Calculated properties

HSE06+D3(BJ) run on MgNbVO₂F₈ (Cm) finished: volume = 14.8 Å³/atom
PET-OMat-S (machine-learned potential) run on MgYCu₂ (P4/mmm) finished: volume = 18.5 Å³/atom
PET-OMAD-S (machine-learned potential) run on CuF3 (R-3c) finished: volume = 11.9 Å³/atom
r²SCAN+D3(BJ) run on BaAgP (P6₃/mmc) finished: volume = 25.8 Å³/atom; vs measured: volume 25.76 Å³/atom (diffraction)
r2SCAN run on Al₃InS₄Se₂ (Cm) finished: volume = 26.2 Å³/atom
PBEsol run on SrPd2Au (R-3m) finished: volume = 22.3 Å³/atom
HSE06 run on NaLaSSe (R3m) finished: volume = 27.0 Å³/atom
r²SCAN+rVV10 run on Cd₂PbS₃ (P6₃mc) finished: volume = 27.9 Å³/atom
PET-OMat-S (machine-learned potential) run on Ca₂Mg₃Pd₂ (C2/m), biaxial ε∥ = -1%, (001) plane finished: volume = 23.0 Å³/atom
LDA run on ZnHgSe2 (P-4m2) finished: volume = 24.5 Å³/atom
r2SCAN run on NaK2P (Fm-3m) finished: volume = 29.5 Å³/atom
HSE06 run on Y₄Fe₄B₃C (I4mm) finished: volume = 15.8 Å³/atom
r2SCAN run on Fe₃Zn (Pm3̄m) finished: volume = 12.1 Å³/atom
PBEsol run on AlAs finished: volume = 22.9 Å³/atom; vs measured: volume 22.67 Å³/atom (diffraction)
LDA run on blue gold (AuIn₂), biaxial ε∥ = +0.5%, (110) plane finished: volume = 23.0 Å³/atom; vs measured: unstrained AuIn2 (Fm-3m): volume 22.91 Å³/atom (diffraction)
HSEsol run on Pb₂IrO₃ (Immm) finished: volume = 15.3 Å³/atom